Compound  Symmetry  System  Functional  Remark  Result  observed
hexagonal SiGe  P63/mmc, no. 194  -  DFT-PBE  -  formation energy 0.35 eV per atom  -
trigonal GeSc4Te7  P-3m1, no. 164  +1.6% (0001) biaxial strain, out-of-plane dimension fixed  DFT-PBE  -  electron effective mass 0.67 m₀  -
orthorhombic Ag4Bi  Ccce, no. 68  -  PW91  -  average DOS within approximately ±0.2 eV of the Fermi level 0.319 states/eV per atom  -
monoclinic Ni3Al4  C2/m, no. 12  (100) biaxial strain, ε = +1.2%  PET-OMAD-S (machine-learned potential)  -  average volume per atom 14.3 Å³/atom  -
Mn3FeNi4  P4/mmm  +2% biaxial strain in the (001) plane  DFT-PBEsol  -  calculated band gap 0.00 eV  -
trigonal Sc3C2F  P-3m1, no. 164  -  DFT-PBEsol  -  formation energy -1.36 eV per atom  -
tetragonal Mn3Cu3ZnAl5  P4mm, no. 99  +0.8% uniaxial strain parallel to [100]  PET-OMat-S (machine-learned potential)  -  E_strained − E_unstrained 0.349 meV per atom; uniaxial stress σ (positive in tension) 1.058 GPa  -
monoclinic GeSn3O8  C2/m, no. 12  -  PBE+D3  -  electron effective mass 0.19 m₀  -
orthorhombic In3AlNSb3  Pmm2, no. 25  (001) biaxial strain, ε = -0.5%  DFT-PBE  -  maximum first-shell In–neighbour separation r_max 2.827 Å; strain perpendicular to the (001) plane 0.626 %  -
akimotoite (magnesium metasilicate)  R-3, no. 148  (0001) biaxial strain, ε = +1.5%  DFT-PBEsol  -  average volume per atom 9.0 Å³/atom  unstrained MgSiO3 (R-3): volume 8.75 Å³/atom (diffraction)
vesignieite (BaH2Cu3V2O10)  C2/m, no. 12  +2% (010) biaxial strain, out-of-plane dimension fixed  DFT-PBEsol  -  average DOS within approximately ±0.4 eV of the Fermi level 0.398 states/eV per atom; E_strained − E_unstrained 5.895 meV per atom; average in-plane stress (tensile positive) 4.197 GPa  -
wurtzite cadmium sulphide  P63mc, no. 186  -  vdW-DF-cx  without LO-TO splitting  maximum zone-center phonon frequency (no LO-TO splitting) 294 cm-1  CdS (F-43m): highest zone-centre phonon 246 cm⁻¹ (film, 4.1 nm, 100 K, in situ resonant Raman)
rhombohedral SrLa2TiO6  R32, no. 155  -  SevenNet-l3i5 (machine-learned potential)  -  lowest optical phonon frequency at Γ (imaginary shown as negative) -238.8 cm-1  -
La3TiAl2O9  P4/mmm  +2% biaxial strain in the (001) plane  DFT-r2SCAN  -  net magnetization 0.05 Bohr magnetons per atom  -
orthorhombic MgCdZn2O4  Pmm2, no. 25  -  HSE06@PBE  -  calculated band gap 2.40 eV  -
monoclinic InAlAsSb  Pm, no. 6  -  revPBE+D3(BJ)  without LO-TO splitting  maximum zone-center phonon frequency (no LO-TO splitting) 348 cm-1  -
tetragonal CaAu2Se4  I41/a, no. 88  -  MACE-MPA-0 (machine-learned potential)  -  c44 12.56 GPa; isotropic Poisson ratio (VRH) 0.380; polycrystalline longitudinal elastic wave velocity v_l 2.910 km/s; polycrystalline shear wave velocity 1.280 km/s; θ_D from elastic constants 146.3 K  -
GaB3N3As  Cm  at 3 GPa  rev-vdW-DF2  -  lattice parameter a 13.41 Å; lattice parameter b 2.839 Å; c-axis length 5.086 Å; theoretical density 4.000 g/cc; mean distance to the closest neighbouring atom 1.566 Å; shortest N nearest-neighbour distance 1.422 Å  -
monoclinic GeSi5N8  Pm, no. 6  (100) biaxial strain, ε = -1.2%  DFT-PBEsol  -  lattice parameter a 7.708 Å; lattice parameter b 2.903 Å; c-axis length 7.608 Å; theoretical density 3.635 g/cc; mean distance to the closest neighbouring atom 1.734 Å; shortest Ge nearest-neighbour distance 1.788 Å  -
orthorhombic HfPtSi  Pnma, no. 62  -  DFT-PBEsol  -  bulk modulus 207 GPa  -
trigonal TiSi2C3  P3m1, no. 156  -2.25% (0001) biaxial strain, out-of-plane dimension fixed  mBJ  -  electron effective mass 0.53 m₀  -
GeSi3  P3  -  HSE06@PBE  -  calculated smallest valence-to-conduction band gap at the same k-point 1.242 eV  -
Ge2SbAlS5  -  free-standing 2D crystal, both in-plane lattice constants changed by +0.8%  DFT-HSE06  -  calculated band gap 1.00 eV  -
PtSSe  -  free-standing 2D crystal, both in-plane lattice constants changed by +1%  MS2  doubtful  ionization energy 6.56 eV  -
orthorhombic Ge5S4Se  Immm, no. 71  -  PET-MAD-S 1.6 (machine-learned potential)  -  average volume per atom 20.4 Å³/atom  -
monoclinic CoNiSi2  P21, no. 4  -  DFT-PBEsol  -  average volume per atom 10.8 Å³/atom  -
monoclinic TiTa3O8  P2/m, no. 10  -  MACE-MPA-0 (machine-learned potential)  -  bulk modulus 216 GPa  -
tetragonal TiTaNbCo9  P4mm, no. 99  -  RPBE  doubtful: it includes the strain energy of another functional's geometry  formation energy -0.13 eV per atom  -
fcc scandium dihydride  -  -  PET-OMAD-S (machine-learned potential)  without LO-TO splitting  maximum zone-center phonon frequency (no LO-TO splitting) 1193 cm-1  -
half-Heusler TbNiSb  -  -  LAK  -  largest atomic spin magnetic moment 5.851 μ_B  -
tetragonal Cs2SnGeBr6  P4/m, no. 83  (100) biaxial strain, ε = +0.8%  DFT (LDA)  doubtful: the gap is so narrow that the bands may be inverted  hole effective mass (harmonic mean over directions) 0.037 m₀  -
tetragonal Hf2GeSiO8  I-4m2, no. 119  constrained to the Hf2SnSiO8 lattice  PET-OMat-S (machine-learned potential)  -  bulk modulus 158 GPa  -